First-principles data

formula & symmetry & functional & remark & volume per atom [Å^3/atom] & observed \\
\hline
Tm2CdS4 & Fd-3m & vdW-DF-cx & - & 24.1 & - \\
spinel MnCr2S4 & Fd-3m & PBE & - & 18.1 & volume 18.45 Å³/atom (diffraction) \\
MoPt & Pmma & r2SCAN-L & - & 15.4 & - \\
orthorhombic GeSe & - & HSE06+D3 & D3 may have made this false & 23.2 & volume 22.91 Å³/atom (diffraction) \\
TmNi2B2C & I4/mmm & RPBE & - & 10.9 & - \\
Heusler Co$_{2}$TiAl & Fm$\bar{3}$m, No. 225 & r2SCAN0 & - & 12.8 & - \\
monoclinic KCu$_{3}$S$_{2}$ & C2/m, No. 12 & vdW-DF-cx & - & 17.4 & volume 18.23 Å³/atom (diffraction) \\
spinel ZnCr$_{2}$O$_{4}$ & - & r2SCAN+rVV10 & - & 10.2 & volume 10.32 Å³/atom (298 K, diffraction) \\
cubic HoNiSb & F$\bar{4}$3m, No. 216 & r2SCAN+D3 & - & 20.4 & volume 20.74 Å³/atom (diffraction) \\
MgIn2S4 & Imma & vdW-DF2 & - & 24.2 & MgIn2S4 (Fd-3m): volume 21.80 Å³/atom (diffraction) \\
Tl2Ba2CaCu2O8 & I4/mmm & HSE06+D3 & - & 14.4 & volume 14.52 Å³/atom (diffraction) \\
LaPt & Cmcm & LDA & - & 23.7 & - \\
inverse spinel NiFe$_{2}$O$_{4}$ & Imma, No. 74 & HSEsol & - & 10.1 & - \\
MgO & Fm-3m & r2SCAN, at 300 K with vibrations & - & 9.4 & volume 9.35 Å³/atom (300 K, diffraction) \\
URu2Si2 & I4/mmm & PBEsol & - & 15.9 & volume 16.30 Å³/atom (diffraction) \\
delta-AuSn & - & HSE06+D3 & - & 21.9 & volume 22.35 Å³/atom (diffraction) \\
monoclinic Zn$_{2}$P$_{2}$S$_{6}$ & C2/m, No. 12 & r2SCAN+rVV10 & - & 19.8 & - \\
alpha-ThC$_{2}$ & C2/c, No. 15 & PBE & - & 15.6 & volume 14.69 Å³/atom (diffraction) \\
rock-salt LaSe & - & vdW-DF3-opt2 & - & 27.8 & volume 27.60 Å³/atom (diffraction) \\
2H-SnS2 & P-3m1 & r2SCAN+D4 & - & 23.3 & - \\
orthorhombic Ba$_{2}$SiO$_{4}$ & - & HSEsol & - & 15.5 & volume 15.84 Å³/atom (diffraction) \\
monoclinic RbInS$_{2}$ & C2/c, No. 15 & B3LYP & - & 31.9 & volume 29.33 Å³/atom (diffraction) \\
B2 ScCu & - & BLYP & - & 17.9 & volume 17.26 Å³/atom (diffraction) \\
CsGdHgSe3 & Cmcm & HSEsol & - & 31.1 & volume 31.44 Å³/atom (153 K, diffraction) \\